Calculated properties

formula & space group & theory & result & observed \\
\hline
vacancy-ordered double perovskite cesium hexaiodostannate(IV) & - & WC & cell volume per atom 41 A^3/atom & volume 43.67 Å³/atom (293 K, diffraction) \\
Sn3CdO4 & Cm & rev-vdW-DF2 & mass density 6.692 g/cm^3; average nearest-neighbor distance ⟨d$_{NN}$⟩ 2.159 Å; a-axis length 5.150 Å; b-axis length 4.569 Å; cell parameter along the c axis 11.40 Å; cell angle beta (conventional cell) 99.88 degrees & - \\